DFT results

crystal & space group & theory & remark & lattice constant a [Å] & density [g/cm³] & mean distance to the nearest neighbour [Å] & mean distance from Ba to its 12 nearest neighbours [Å] & experiment \\
\hline
double perovskite Ba2MnWO6 & Fm-3m & HSE06 & not the ground state & 8.203 & 7.333 & 2.142 & 2.903 & a = 8.187 Å (cubic double perovskite, 2 K, neutron powder diffraction) \\